Crystal & Space group & Case & Theory & Remark & Result & expt. \\
\hline
La$_2$MgN$_2$ & I4/mmm, tetragonal & (100)-oriented surface, 9.3 Å thick film & MS0 & - & calculated VBM–CBM gap 0.00 eV & - \\
PdTa$_3$ & Cmmm, orthorhombic & (100)-oriented surface, 10.3 Å thick film & HSE06 & - & DOS within ~0.2 eV of E$_F$ 0.737 states/eV per atom & - \\
Al$_5$Co$_6$Ge & Cmmm, orthorhombic & - & PET-OMat-S (machine-learned potential) & - & mean atomic volume 11.7 Å3/atom & - \\
Cd6STe5 & P3m1 & Ag substituting for Cd (site 4 of 6), 1 in 18 & r2SCAN+D3(BJ)-ATM & doubtful: it includes the strain energy of another functional's geometry & substitution energy 1.48 eV & - \\
LaAlGe2 & Cmcm & (001) surface, 7.1 Å film & HSE06 & doubtful: it includes the strain energy of another functional's geometry & surface energy γ 0.45 J m⁻² & - \\
zircon-type yttrium orthovanadate & - & palladium substituting for yttrium ($\mathrm{Pd_{Y}}$), substituted fraction x = 1/8 & PBEsol+DMFT & - & largest long-lived d-shell local moment in the paramagnetic state 0.785 μB; maximum equal-time d-shell moment 1.208 μB & - \\
CdZn5S3Se3 & Cm & B substituting for Zn (site 3 of 5), 1 in 15 & r2SCAN+D4 & doubtful & substitution energy 3.70 eV & - \\
WTa$_2$Se$_4$Te$_2$ & P3m1, trigonal & phosphorus substituting for tellurium ($\mathrm{P_{Te}}$) (site 1 of 2), substituted fraction x = 1/8 & HSE06 & doubtful: the cells may differ in a second way, such as a distortion that only some of them made, so their differences needn't come from the stated change & DOS within ~0.4 eV of E$_F$ 0.368 states/eV per atom & - \\
digallium pentatelluride & I4/m, tetragonal & molybdenum substituting for tellurium ($\mathrm{Mo_{Te}}$) (4-fold site), substituted fraction x = 1/20 & HSEsol & - & calculated widest DOS gap near the Fermi level E$_F$ 1.454 eV; calculated HOMO-LUMO energy gap ΔE$_{HL}$ 1.454 eV; net μ$_{spin}$ per cell 4 μB; largest on-site spin moment 3.263 μB & Ga2Te5 (I4/m): smallest direct gap 1.36 eV (film, optical absorption corrected for scattering) \\
A15 iron & Pm$\bar{3}$n, cubic & (001)-oriented surface, 9.4 Å thick film & r2SCAN & - & net magnetic moment μ 2.78 μB/atom & - \\
Co$_6$FeHf$_2$ & C2/m, monoclinic & - & PBEsol & - & mean atomic volume 12.3 Å3/atom & - \\
Al$_3$PtRu$_2$ & Cmmm, orthorhombic & nickel substituting for aluminum ($\mathrm{Ni_{Al}}$) (14-fold site), substituted fraction x = 1/12 & PBEsol & - & substitution energy 2.19 eV & - \\
Sc$_8$As$_3$Te$_4$S & R$\bar{3}$m, rhombohedral & neutral tellurium-on-arsenic antisite ($\mathrm{Te_{As}}$), simulation box of 32 atoms & HSE06 & - & DOS within ~0.4 eV of E$_F$ 0.371 states/eV per atom & - \\
ZnAl3 & - & (110) film, about 8 Å thick ({100} on the underlying cubic axes), with Ga for the outermost Al & PBEsol & - & E$_{vac}$ − E$_F$ 4.51 eV & - \\
Ag$_3$Pd & P6$_3$/mmc, hexagonal & - & r2SCAN+D3(BJ) & - & mean atomic volume 16.2 Å3/atom & - \\
Os$_4$LaAs$_{12}$ & Im$\bar{3}$, cubic & neutral arsenic-on-osmium antisite ($\mathrm{As_{Os}}$), simulation box of 34 atoms & PBEsol & - & DOS within ~0.4 eV of E$_F$ 0.203 states/eV per atom & - \\